DFT results

formula, space group, system, theory, remark, theoretical band gap [eV], observed
TaNbSSe3, P3m1, -, HSE06+D3(BJ), -, 0.00, -
InAl3AsSb3, P3m1, on the lattice of InGa3AsSb3, HSE06, -, 0.28, -
monoclinic ordered Ba2Zn0.75Cd0.25, C2/m, -, HISS, -, 0.00, -
hcp Lu, -, +3% isotropic strain within the (11-20) plane, PBEsol, -, 0.00, "unstrained Lu (P63/mmc): band gap 0 eV (a metal, no gap)"
L10 MnNi, P4/mmm, -, PBEsol+SOC, -, 0.00, "MnNi (L1_0, P4/mmm): band gap 0 eV (a metal, no gap)"
ZrMoN, Pmn21, on the lattice of TiMoN, LDA, -, 0.00, -
tetragonal MgTeO4, I-4, -, PBEsol, -, 3.00, -
trigonal AgYSe2, P3m1, with the lattice vectors of YAgS2, PBEsol, -, 1.27, -
rhombohedral Ni3Co, R-3m, +1.6% isotropic strain within the (0001) plane, PBEsol+DMFT, -, 0.00, -
Sr2AlNbO6, Fm-3m, -, HLE16, -, 3.12, -
MgSn2S2Se, Immm, on the lattice of MgPb2S2Se, PBEsol, doubtful: the gap is so narrow that the bands may be crossed or inverted, 0.08, -
trigonal TiSn2S3Se3, P3m1, -, r²SCAN+D3(BJ), -, 0.49, -
orthorhombic SnCa2O4, Pbam, -, RS-DDH, -, 5.40, band gap 5.05 eV
cubic Fe2Pr, Fd-3m, -, PBEsol+DMFT, 4f levels left out, 0.00, -
Na2Mg2PSb, P4mm, -, TASK, -, 2.37, -
ScMo5, C2/m, "+1.5% biaxial strain in the (001) plane, other dimensions held", HSEsol, -, 0.00, -
Cs2Pd2PtSe4, Fmmm, -, PBE0, -, 2.53, -
trigonal PbBaBO3Br, P3, -1.2% isotropic strain within the (0001) plane, GLLB-SC, -, 6.89, -
diamond-cubic Ge, Fd-3m, -, HSE06, -, 0.69, -
monoclinic Sn3HfO8, P2/m, -, DD-PBE0, -, 4.09, -
monoclinic Y2GaScInN5, Cm, -, evGW@r²SCAN, -, 2.50, -
monoclinic ordered NaLaSe1.5S0.5, Cm, -, r²SCAN0, -, 3.93, -
Ba2CaWO6, C2/m, +1% uniaxial strain along [001], rev-vdW-DF2, -, 2.83, "unstrained Ba2CaWO6 (I4/m): band gap 3.6 eV (powder, diffuse reflectance)"
orthorhombic ZnSnSeTe, Pmn21, -, rVV10, -, 0.78, -
rhombohedral Ga5PBi2Sb2, R3m, -, PBEsol, -, 0.00, -
pseudocubic Si3P4, P-43m, -, MS2, -, 0.75, -
rhombohedral ordered In0.5Al0.5P0.75As0.25, R3m, -, HSE06, -, 1.62, -
trigonal Zn2MgO3, P3m1, at 5 gigapascals, HSE06, -, 3.07, "Zn2MgO3 (alloy, P63mc): band gap 3.99 eV (film, optical transmission)"
zinc-blende AlP, F-43m, -1.5% biaxial strain in the (111) plane, GLLB-SC, -, 2.60, "unstrained AlP (F-43m): band gap 2.45 eV (300 K, indirect)"
orthorhombic NbW2, Cmcm, -, r2SCAN, -, 0.00, -
trigonal In3As2, P-3m1, -, PBEsol+D3, -, 0.00, -
LiGaSSe, I212121, -, HSE06, -, 3.68, -